First-principles data

We ran SevenNet-l3i5 (machine-learned potential) on Y2Pt6B in Fm-3m (remark: without LO-TO splitting) and found that its ω_max(Γ) is 466 1/cm.
When Sn2GeSe3 in P3m1, No. 156 (biaxially strained by +1.6% in the (11-20) plane, cell otherwise fixed) is calculated with MACE-MPA-0 (machine-learned potential) (remark: without LO-TO splitting), the ω_max(Γ) is 168 1/cm.
When the indium tin sulfide In4SnS3 in I4/mmm, No. 139 is calculated with PET-MAD-S 1.6 (machine-learned potential) (remark: without LO-TO splitting), the ω_max(Γ) is 202 1/cm.
When Zr2RuIn intermetallic in P4/mmm, No. 123 is calculated with vdW-DF2 (remark: without LO-TO splitting), the ω_max(Γ) is 185 1/cm.
We ran DFT (r2SCAN) on Fe3Ge in Fm-3m (-1.2% uniaxial strain along [111]) (remark: without LO-TO splitting) and found that its ω_max(Γ) is 295 1/cm.
When Y3PdIn2 intermetallic in P-3m1, No. 164 is calculated with PET-OMAD-S (machine-learned potential) (remark: without LO-TO splitting), the ω_max(Γ) is 172 1/cm.
We ran EAM (force field) on D022 TaAl3 in I4/mmm, No. 139 ((100)-plane biaxial strain: -1%) (remark: without LO-TO splitting) and found that its ω_max(Γ) is 269 1/cm.
We ran DFT-PBEsol on Ca4Bi6O13 in Amm2 (at 5 GPa) (remark: without LO-TO splitting) and found that its ω_max(Γ) is 659 1/cm.
When ZnSn2 intermetallic in Fm-3m, No. 225 is calculated with PET-OMat-S (machine-learned potential) (remark: without LO-TO splitting), the ω_max(Γ) is 103 1/cm.
When Ba2H3Br in P-3m1, No. 164 is calculated with BLYP (remark: without LO-TO splitting), the ω_max(Γ) is 845 1/cm.
We ran HSE12s on the cobalt palladium platinum nitride CoPdPt2N in P4/mmm, No. 123 (remark: doubtful: it relaxed to a cell whose proportions differ from the given one's by over 8%; without LO-TO splitting) and found that its ω_max(Γ) is 608 1/cm.
We ran DFT (r2SCAN) on Ni2Ga2Al in P-3m1 (-0.5% biaxial strain in the (0001) plane) (remark: without LO-TO splitting) and found that its ω_max(Γ) is 369 1/cm.
We ran DFT (r2SCAN) on the silver sodium niobium selenide Ag2NaNbSe4 in I-42m, No. 121 (at the lattice parameters of K2NaNbSe4) (remark: without LO-TO splitting) and found that its ω_max(Γ) is 270 1/cm.
When Ba2AuCu in R3m (-2.4% uniaxial strain along [1-100]) is calculated with DFT-PBEsol (remark: without LO-TO splitting), the ω_max(Γ) is 157 1/cm.
When Ti2W3 intermetallic in R-3m, No. 166 ((0001)-plane biaxial strain: +2%) is calculated with DFT-PBEsol (remark: without LO-TO splitting), the ω_max(Γ) is 269 1/cm.
When Sc4InSnC2 in P-6m2 is calculated with SevenNet-l3i5 (machine-learned potential) (remark: without LO-TO splitting), the ω_max(Γ) is 513 1/cm.
We ran DFT (r2SCAN) on BaFeRhP2 in I-4m2 (-0.5% uniaxial strain along [001]) (remark: without LO-TO splitting) and found that its ω_max(Γ) is 401 1/cm.
When the zirconium tin oxide ZrSn2O6 in P-31m, No. 162 is calculated with DFT (LDA) (remark: without LO-TO splitting), the ω_max(Γ) is 721 1/cm.
We ran DFT (r2SCAN) on the strontium zirconium oxide Sr6ZrO8 in Fm-3m, No. 225 (+3% uniaxial deformation along [111]) (remark: without LO-TO splitting) and found that its ω_max(Γ) is 566 1/cm.
When Ru2IrCuAl2 intermetallic in F222, No. 22 is calculated with hybrid DFT (HSE06) (remark: without LO-TO splitting), the ω_max(Γ) is 402 1/cm.
We ran r2SCAN+D3(BJ) on Sb2SSeTe in P2_1/m, No. 11 ((010)-plane biaxial strain: +3%) (remark: without LO-TO splitting) and found that its ω_max(Γ) is 276 1/cm.
When perovskite KMgF3 (strained +3.38% in shear between [001] and [110]) is calculated with DFT-PBEsol (remark: without LO-TO splitting), the ω_max(Γ) is 473 1/cm. Measurements on unstrained KMgF3 (Pm-3m) find a highest zone-centre phonon of 456.7 cm⁻¹ (single crystal, infrared reflectivity at room temperature).
We ran DFT-PBEsol on VGaRu2 intermetallic in P4/mmm, No. 123 (remark: without LO-TO splitting) and found that its ω_max(Γ) is 276 1/cm.
When NaGaP2Se3S3 in P1, No. 1 is calculated with rVV10 (remark: without LO-TO splitting), the ω_max(Γ) is 518 1/cm.
We ran PET-OMat-S (machine-learned potential) on the zirconium selenide ZrSe in P4/nmm, No. 129 (at the lattice parameters of ZrS) (remark: without LO-TO splitting) and found that its ω_max(Γ) is 242 1/cm.
When the cobalt boride CoB in Pnma, No. 62 ((001)-plane biaxial strain: -0.8%) is calculated with MACE-MPA-0 (machine-learned potential) (remark: without LO-TO splitting), the ω_max(Γ) is 680 1/cm.
When Sn3GeSe4 in Cm, No. 8 is calculated with DFT (r2SCAN) (remark: without LO-TO splitting), the ω_max(Γ) is 232 1/cm.
When ZrNiAl-type LaPdSn (+1.5% uniaxial deformation along [11-20]) is calculated with CHGNet 0.3.0 (machine-learned potential) (remark: without LO-TO splitting), the ω_max(Γ) is 101 1/cm.
When NbWSe4 in P2/m is calculated with GFN1-xTB (tight binding) (remark: without LO-TO splitting), the ω_max(Γ) is 292 1/cm.
We ran DFT (r2SCAN) on Zn2Cd2SeTe3 in Amm2, No. 38 (remark: without LO-TO splitting) and found that its ω_max(Γ) is 181 1/cm.
We ran DFT (r2SCAN) on RbHgScF6 in P312 (+1.2% uniaxial strain along [11-20]) (remark: without LO-TO splitting) and found that its ω_max(Γ) is 478 1/cm.
When MgZn3S2Te2 in C2, No. 5 (-0.8% uniaxial deformation along [100]) is calculated with DFT (r2SCAN) (remark: without LO-TO splitting), the ω_max(Γ) is 350 1/cm.